| crystal | symmetry | case | functional | atomic volume [A^3/atom] | observed |
|---|---|---|---|---|---|
| NaLi2V3O6 | Cm, #8 | - | r2SCAN | 9 | - |
| SrAg2GaIn | Imm2, #44 | - | HSE06 | 24 | - |
| Zr2P2O | C2/m, #12 | (100) plane strained biaxially by -3% | PET-MAD-S 1.6 (machine-learned potential) | 18 | - |
| AgAl5 | P2/m, #10 | - | MS-PBEl | 17 | - |
| MgCu2SiS4 | I-42m | - | r2SCAN | 19 | MgCu2SiS4 (Pmn21): volume = 18.83 Å³/atom (293 K, diffraction) |
| SrAuP | P-6m2, #187 | - | AM05 | 23 | - |
| Pt3Zn | I4/mmm, #139 | - | r2SCAN | 15 | Pt3Zn (Pm-3m): volume = 14.75 Å³/atom (diffraction) |
| BaAu2GaGe | I-4m2, #119 | (110) plane strained biaxially by -2.25% | rev-vdW-DF2 | 23 | - |